How well do first-principles methods describe C5H11NO5S (P-1)?

Volume: calculated: r2SCAN+rVV10 8.4 Å³/atom | lab: 8.80 Å³/atom (115 K, diffraction)